DFT-r2SCAN run on cubic RhPt3 in Pm-3m, under biaxial strain of +2.4% in the (001) plane, other dimensions fixed finished: lowest optical phonon at the zone centre (negative if imaginary) = 108.8 cm⁻¹
DFT-r2SCAN run on orthorhombic MnFe2PdNi2 in Pmmm, 4.5 GPa finished: density of states within about 0.4 eV of the Fermi level = 0.613 states/eV per atom, largest spin moment on one atom = 3.487 μB
r²SCAN+SOC run on Nb3C2 in P4/mbm finished: volume = 12.1 Å³/atom
HSE12s run on monoclinic Na2ScCoO4 in P2/m finished: mean electron effective mass = 1.01 m_e
DFT-HSE06 run on thortveitite-type indium disilicate, -0.8% strain applied along the [001] axis finished: volume = 12.0 Å³/atom; vs lab value: unstrained In2Si2O7 (C2/m): volume = 11.89 Å³/atom (300 K, diffraction)
DFT-PBEsol run on double perovskite MgLa2GeO6 (remark: doubtful) finished: hole mass (harmonic mean over directions) = 1.645 m_e
DFT-r2SCAN run on rhombohedral Sr2AsCl in R-3m finished: calculated smallest direct gap = 1.751 eV
HSEsol run on hexagonal Pd5Ni in P-62m finished: net magnetic moment = 0.50 μB/atom
vdW-DF2 run on monoclinic bismuth tribromide in P21/c, +1% uniaxial deformation along [010], cell otherwise fixed (remark: doubtful) finished: hole mass (harmonic mean over directions) = 2.634 m_e
DFT-PBEsol run on Cs2PdO2 in Immm finished: bulk modulus = 58 GPa
DFT-PBEsol run on CoNi2AuIn2 in P-4m2 (remark: not the ground state) finished: volume = 15.3 Å³/atom
TASK run on NaCuCdS2 in P3m1, at 1.5 GPa (remark: doubtful) finished: hole mass (harmonic mean over directions) = 0.481 m_e